In the lab, Ni2LaP2 (I4/mmm) shows a resistivity of 152 μΩ cm (polycrystal, 300 K, four-probe ac).
Q: What does r2SCAN give for Ni₂LaP₂ (I4/mmm, tetragonal)?
A: The resistivity from phonons at 300 K (in the basal plane) is 38.58 μΩ cm, the resistivity from phonons at 300 K (along c) is 24.24 μΩ cm, the electron-phonon coupling constant λ is 0.449 and the electrons' mean free path at 300 K is 5.735 nm.